crystal; space group; theory; result; measured
Nb₂SrO₅; P2₁; r²SCAN+rVV10; heat of formation -3.06 eV per atom; -
orthorhombic FeMnP; -; r2SCAN meta-GGA; "highest magnetic moment on any atom 3.34 μB; magnetisation μ0M 1.34 T; unsigned degree of spin polarisation at EF 15 %; energy gain of the FM state over the most stable alternative spin configuration 14 meV per magnetic atom"; ordered moment = 2.6 μB (for Mn)